Compound & Space group & System & Method & Remark & Result & experiment \\
\hline
WRuCoNi & No. 47 & +3% biaxial strain parallel to (001), zero out-of-plane strain & DFT (PBEsol) & - & DOS near E$_{F}$ (about ±0.2 eV) 0.758 states/eV per atom; avg. Fermi velocity v$_{F}$ 2.660 10⁵ m/s; spin polarization around the Fermi energy -31.98 %; largest local magnetic moment (spin contribution) 0.627 Bohr magnetons; strain energy E$_{s}$ 45.19 meV atom⁻¹; average in-plane stress (tensile positive) 18.15 GPa & - \\
TiZr$_{5}$ & No. 12 & - & HISS & doubtful: it relaxed to a cell whose proportions differ from the given one's by over 8% & atomic volume 22.8 Å^3/atom & - \\
ScTiCu$_{4}$Al$_{2}$ & No. 123 & - & DFT (PBEsol) & - & elastic stiffness constant C$_{33}$ 188.6 GPa; elastic stiffness constant C$_{44}$ 96.57 GPa; Poisson's ratio (Voigt–Reuss–Hill average) 0.285; longitudinal wave velocity of the polycrystalline aggregate 6.066 km s⁻¹; aggregate shear-wave velocity V$_{S}$ 3.325 km s⁻¹; Debye temperature (elastic) 460.5 K & - \\
GeSi5C5Sn & P3m1 & +1.6% biaxial strain in the (0001) plane & DFT (PBEsol) & - & DOS near E$_{F}$ (about ±0.4 eV) 0.115 states/eV per atom; average in-plane stress (tensile positive) 4.939 GPa & - \\
SrBi$_{2}$O$_{4}$ & No. 12 & +2% strain along the [001] axis, no transverse cell relaxation & HSE06+D3(BJ) & - & theoretical bandgap 3.77 eV & - \\
IrRhAl$_{2}$ & No. 225 & - & HISS & - & DOS near E$_{F}$ (about ±0.2 eV) 0.180 states/eV per atom; avg. Fermi velocity v$_{F}$ 5.989 10⁵ m/s & - \\
wurtzite InP & - & -0.8% strain applied along the [11$\bar{2}$0] axis & DFT (r2SCAN) & without LO-TO splitting & highest phonon wavenumber at q = 0 (without LO–TO splitting) 333 cm^-1 & unstrained InP (zinc blende (B3), F-43m): highest zone-centre phonon = 306.9 cm⁻¹ (confocal micro-Raman) \\
LaCu$_{2}$SiAs & No. 107 & - & DFT (PBEsol) & without LO-TO splitting & highest phonon wavenumber at q = 0 (without LO–TO splitting) 343 cm^-1 & - \\
ordered Hf$_{0.75}$Zr$_{0.25}$Se$_{2}$ & No. 164 & - & rVV10 & - & theoretical bandgap 0.32 eV & - \\
MgAl$_{2}$O$_{4}$ & No. 63 & - & r2SCAN+D4 & - & static k value 13.7 & MgAl2O4 (spinel, Fd-3m): static permittivity = 8.3 (ceramic, at 1 MHz) \\
Sc$_{3}$Ag$_{2}$ & No. 164 & - & mBEEF & - & E$_{form}$ -0.16 eV atom⁻¹ & - \\
2H-barium nickel trioxide & - & uniaxial strain ∥ [0001]: -2% & DFT (PBEsol) & - & lowest optical phonon frequency at Γ (imaginary shown as negative) 33.71 cm^-1 & - \\